Simulation summary

Within hybrid DFT (HSE06), the P(S)–Ta(Mo) center in 2H-molybdenum disulfide (space group P63/mmc, hexagonal) is found to have a pairing energy (Fermi level at the valence band maximum, energy cost of separating the pair) of -0.13 eV and a pairing energy (neutral pair from neutral constituents, energy cost of separating the pair) of -0.13 eV. RuP3 (space group P-1, triclinic) was studied in DFT (r2SCAN), where its polaron mass for holes equals 1.5 m_e. Within hybrid DFT (HSE06), Li2MgPaS4 (space group I-4m2, tetragonal) is found to have a theoretical smallest direct gap of 1.71 eV. Within r²SCAN+SOC, La2Co2Cu (space group Immm, orthorhombic) is found to have a magnetocrystalline anisotropy constant of 0.23 MJ/m³ and an E_MAE of 0.073 meV per magnetic atom. Sr2ZrIrO6 (space group I4/m) was studied in DFT (r2SCAN), where its Curie temperature TC equals 233 K, its spin-wave exchange stiffness D equals 631 meV Å² and its exchange stiffness equals 1.9 pJ/m. HfIrZn11 (space group C2/m, monoclinic) was studied in DFT (r2SCAN), where its size of the Ir NMR quadrupolar coupling CQ equals 83.3 MHz and its highest NQR transition frequency for Ir equals 47.9 MHz. Within DFT (r2SCAN), Zr2PdSb3 (space group P-4m2, tetragonal) is found to have a spectral extent of optical hyperbolicity of 0.10 eV. Within r²SCAN with HSE06 band edges, Pr on Rb's site in RbMoO3(IO3) (space group Pna21) (remark: further charges may be stable) is found to have a number of unpaired spins in the 0 charge state (4f electrons not counted) of 2. LaRh3Pt2 (space group P6/mmm, hexagonal) was studied in DFT (r2SCAN), where its electric field gradient Vzz at Pt equals -13.6 ×10²¹ V/m² and its EFG asymmetry parameter η at the Pt site equals 0.00. CaMnFeP2 (space group I-4m2, tetragonal) was studied in r²SCAN+SOC, where its magnetocrystalline anisotropy constant equals 0.36 MJ/m³ and its E_MAE equals 0.093 meV per magnetic atom. Ag2TcF6 (space group P42/mnm) was studied in r²SCAN+SOC, where its magnetocrystalline anisotropy constant equals -0.50 MJ/m³ and its E_MAE equals -0.45 meV per magnetic atom. Ba2CaIrO6 (space group Fm-3m) was studied in DFT (r2SCAN), where its Weiss temperature θW equals -313 K. Within r²SCAN+rVV10, the aragonite-type LaBO3(101)/cubic C(100) interface is found to have an interface dipole Δ of -1.74 eV. Within DFT (r2SCAN), CaMg(AsO4)F (space group C2/c) is found to have a hole Fröhlich coupling constant of 9.64. Within r²SCAN+SOC, Ba2GeP2 (space group P21/c, monoclinic) (remark: The undoped crystal's own electrons and holes change the coefficient by 10 μV/K or more up to 10¹⁸ per cm³ at 600 K and up to 10¹⁹ at 900 K, and the second set's often at heavier doping and lower temperature too. Those values, of which some even have their sign reversed, hang on the gap, and on giving electrons and holes the same relaxation time. r2SCAN usually makes a gap too narrow. HSE06 gives these bands a gap of 0.94 eV) is found to have an electrical conductivity per relaxation time σ/τ of the undoped material in its most conductive direction at room temperature of 6.1e-06 ×10¹⁸ per Ω m s and a second-highest principal conductivity over scattering time at room temperature without doping of 3.6e-06 ×10¹⁸ per Ω m s. Within DFT (r2SCAN), the 197Au Mössbauer spectrum of Hf2NbAu (space group P4/mmm, tetragonal) is found to have a quadrupolar splitting for Au of -3.06 mm/s, an electric field gradient Vzz at Au of -28.9 ×10²¹ V/m² and an EFG asymmetry parameter η at the Au site of 0.00. Within DFT (r2SCAN), Cd2ZnS3 (space group Imm2) is found to have an rms displacement u_rms of Cd along [100] at T = 298 K of 0.127 Å, an rms displacement of Cd along the b axis at 298 K of 0.126 Å, an rms displacement of Cd along c at 298 K of 0.129 Å, an rms displacement u_rms of Zn along [100] at T = 298 K of 0.118 Å, an rms displacement of Zn along the b axis at 298 K of 0.113 Å and an rms displacement of Zn along c at 298 K of 0.119 Å. Within DFT (r2SCAN), RaHg4F12 (space group Im-3m) is found to have a position of the reflectivity dip of 530 nm and a reflectance R(λ_dip) of 0.0 %. Within DFT (r2SCAN), the 197Au Mössbauer spectrum of Au2InSn3 (space group Ibam, orthorhombic) is found to have a quadrupolar splitting for Au of -0.36 mm/s, an electric field gradient Vzz at Au of -3.35 ×10²¹ V/m² and an EFG asymmetry parameter η at the Au site of 0.06. Within DFT (r2SCAN), Y4C2O (space group Imma, orthorhombic) is found to have a N_4d(EF) of Y in states/(eV·Y atom) of 0.33, a N_2p(EF) of C in states/(eV·C atom) of 0.071 and a N_2p(EF) of O in states/(eV·O atom) of 0.022. Within DFT (r2SCAN), Hf2IrCu (space group P21/m) is found to have an electric field gradient Vzz at Ir of 29.2 ×10²¹ V/m², an EFG asymmetry parameter η at the Ir site of 0.28, a size of the Ir NMR quadrupolar coupling CQ of 577 MHz and a highest NQR transition frequency for Ir of 292 MHz. Within r²SCAN+rVV10, the 197Au Mössbauer spectrum of LaAuSe2 (space group Pbcm, orthorhombic) is found to have a quadrupolar splitting for Au of 4.39 mm/s, an electric field gradient Vzz at Au of 40.0 ×10²¹ V/m² and an EFG asymmetry parameter η at the Au site of 0.46. Ba2TaO3N (space group Cmcm, orthorhombic) was studied in r²SCAN shifted to the HSE06 gap, where its absorption coefficient at 589 nm from direct transitions equals 4.4 per μm. β-silver molybdate (on the r2SCAN structure) was studied in G0W0@PBE, where its theoretical smallest direct gap equals 3.65 eV. Experiment gives it an optical gap of 3.38 eV (the highest of five samples, the lowest being 3.30 eV, at an unstated temperature, by diffuse reflectance, on a powder).